Simulation summary

Ge
functional: r²SCAN
average volume per atom: 23 Å³ per atom
measured: volume = 22.63 Å³/atom (diffraction)

InAl5P3As3 (Cm), substitutional Si impurity at the As site (Si_As) (site 2 of 2), 11.1% Si
functional: PBEsol
a: 6.915 angstrom
lattice parameter b: 11.84 angstrom
c-axis length: 6.965 angstrom
⟨d⟩ from the doped site to its 4 NNs: 2.446 angstrom
ΔV/V (per-atom volumes): -0.032 %